First-principles data

r2SCAN meta-GGA predicts that Ga₃Zn₃Mo (R-3m) has a ρ of 7.457 g/cm3, a mean nearest-neighbour distance of 2.668 angstrom, an a of 5.336 angstrom, a lattice parameter c of 13.58 angstrom and a mean distance d_avg of the 12 nearest atoms from the Mo site of 2.703 angstrom.
r2SCAN+rVV10 gives Al₃Cu₃Ir₂NiHf₃ (Imm2) a cell volume per atom of 14.8 Å^3/atom.
HSE06 hybrid DFT predicts that RuGe2 (C2/m) (+1% uniaxial strain along [100], other dimensions held) (remark: doubtful) has a theoretical E_gap of 0.31 eV.
PBEsol+D3 predicts that BiLi₂K (Pmmn) has a directionally averaged hole effective mass (harmonic mean) of 0.163 mₑ.
TM gives CuNiIn3 (P3m1) (on the lattice of PdNiIn3) a theoretical E_gap of 0.00 eV.
PET-OMAD-S (machine-learned potential) gives AlNb₂W (P4/mmm) an enthalpy of formation of -0.13 eV atom⁻¹.
When LiO (P63/mmc) is measured, the optical gap is 3.0 eV (powder, 295 K, UV/Vis diffuse reflectance). HSE06 hybrid DFT predicts that dilithium peroxide (C2/m) has a theoretical minimum vertical band gap of 5.096 eV.
DFT (PBEsol) gives PdO₂F (C222₁) a Debye temperature from elastic constants of 330.8 K.
As measured, CuSbS2 (Pnma) has a smallest direct gap of 1.41 eV (orthorhombic chalcostibite, powder, UV-VIS-NIR diffuse reflectance). DSH predicts that chalcostibite copper antimony disulphide (Pnma) has a theoretical minimum vertical band gap of 1.850 eV.
r2SCAN+D3(BJ) gives Al₃GaPAs₃ (Cm) a static dielectric constant ε_0 of 10.6.
HISS gives Lu6NbO12 (R-3) a density of states within about 0.4 eV of the Fermi energy of 0.383 states/eV per atom.
LDA (VWN) gives CaSrBa₂Te₄ (Cmmm) (remark: doubtful: it includes the strain energy of another functional's geometry) an energy relative to the composition-weighted average of Ba₃CaTe₄ and Sr₃CaTe₄ in their Cmmm forms of 29.05 meV per atom.
HSEsol predicts that GaIn₂N₂As (P3m1) has a cell volume per atom of 17.2 Å^3/atom.
r2SCAN meta-GGA gives RhZnScO₄ (Imma) ((100)-plane biaxial strain: -0.75%) a theoretical E_gap of 1.20 eV.
DFT (PBEsol) predicts that AuLi₅O₂Te (P4/mmm) (remark: doubtful) has a static dielectric constant ε_0 of 11.7.
DD-r2SCANH gives ordered Sn₀.₅Si₀.₅O₂ (I-4) ((001)-plane biaxial strain: +1.5%) a theoretical E_gap of 7.80 eV.